When BaZnAg2Ga [I4mm] is calculated with PBEsol, the mean atomic volume is 22.5 Å^3/atom. We ran PET-MAD-S 1.6 (machine-learned potential) on Al4AsSbBi2 [P2/m] (at 0.5 GPa) and found that its mean atomic volume is 23.2 Å^3/atom. When Ni6SnAs [P4/mmm] is calculated with r²SCAN, the mean atomic volume is 11.9 Å^3/atom. We ran r2SCAN-L on CaAg2In [Fm-3m] and found that its mean atomic volume is 21.9 Å^3/atom. We ran r²SCAN on Ba4Sr2Se3Te3 [P-1] and found that its mean atomic volume is 38.2 Å^3/atom. When BaZrN2 [I-42d] is calculated with PBEsol, the mean atomic volume is 19.0 Å^3/atom. When RuGa2 [Fddd] (at 9 GPa) is calculated with PBEsol, the mean atomic volume is 13.3 Å^3/atom. When CaAuSi [P4/nmm] is calculated with SCAN, the mean atomic volume is 21.5 Å^3/atom. We ran BEEF-vdW on MgAl [P4/mmm] and found that its mean atomic volume is 19.1 Å^3/atom. When Hf2CSe [P6_3/mmc] is calculated with BLYP, the mean atomic volume is 16.7 Å^3/atom. We ran PET-OMat-S+D3(BJ) (machine-learned potential) on Hg4STe2Se [Cm] and found that its mean atomic volume is 31.3 Å^3/atom. We ran LDA on YScCu2Ga2 [P-3m1] (at 3 GPa) and found that its mean atomic volume is 16.4 Å^3/atom. When α-titanium is calculated with HISS, the mean atomic volume is 17.1 Å^3/atom. Experimentally, it has a volume of 17.64 Å³/atom (diffraction). When CdI2-type nickel dioxide is calculated with MACE-MPA-0+D3(BJ) (machine-learned potential) (remark: doubtful: it relaxed to a cell whose proportions differ from the given one's by over 8%), the mean atomic volume is 11.1 Å^3/atom. We ran r²SCAN on MgTeO4 [I-4] and found that its mean atomic volume is 21.7 Å^3/atom. When SrMg2InGe [I4mm] is calculated with r²SCAN, the mean atomic volume is 25.5 Å^3/atom. When Lu3ScC2F4 [Cm] is calculated with HSE06+D3(BJ), the mean atomic volume is 14.1 Å^3/atom. We ran r²SCAN on CdGa4Sb4Te [R3m] and found that its mean atomic volume is 30.0 Å^3/atom. When Cs2K3NaH4F2 [C2] (+1% biaxial strain in the (001) plane) is calculated with r²SCAN, the mean atomic volume is 23.6 Å^3/atom. We ran r²SCAN on Hg3Zn3SeTe5 [P3m1] (at 1.5 GPa) and found that its mean atomic volume is 30.0 Å^3/atom. We ran vdW-DF3-opt2 on Cu2ZnSiSe2Te2 [Fmm2] and found that its mean atomic volume is 24.0 Å^3/atom. When MgBeZn2Te4 [R3m] (-0.8% biaxial strain in the (10-10) plane) is calculated with PBEsol, the mean atomic volume is 27.4 Å^3/atom. When CaPdAuZn [R3m] is calculated with PET-MAD-S 1.6 (machine-learned potential), the mean atomic volume is 20.4 Å^3/atom. We ran MACE-MPA-0 (machine-learned potential) on B4NPAs2 [Pm] and found that its mean atomic volume is 11.5 Å^3/atom. When TaNb3AsP3 [Pmm2] is calculated with PBEsol, the mean atomic volume is 15.9 Å^3/atom. When Ca6SnS8 [Fm-3m] is calculated with PET-OMat-S (machine-learned potential), the mean atomic volume is 24.7 Å^3/atom. When YSc2In3Te6 [C2/m] is calculated with r²SCAN, the mean atomic volume is 31.9 Å^3/atom. When Cu3N [Pm-3m] (+0.75% biaxial strain in the (001) plane) is calculated with PBEsol+D3(BJ), the mean atomic volume is 13.2 Å^3/atom. Experiment gives unstrained Cu3N (Pm-3m) a volume of 13.87 Å³/atom (diffraction). We ran HSE06 on Sc2Ni2Si [Immm] and found that its mean atomic volume is 15.2 Å^3/atom. We ran r²SCAN on InGa2Al2As5 [I-4m2] and found that its mean atomic volume is 23.9 Å^3/atom. When K2PbSnBi2 [P3m1] is calculated with PET-OMat-S (machine-learned potential), the mean atomic volume is 41.0 Å^3/atom. When In2Al2NP3 [Amm2] (-3% biaxial strain in the (001) plane) is calculated with GFN1-xTB (tight binding), the mean atomic volume is 21.0 Å^3/atom.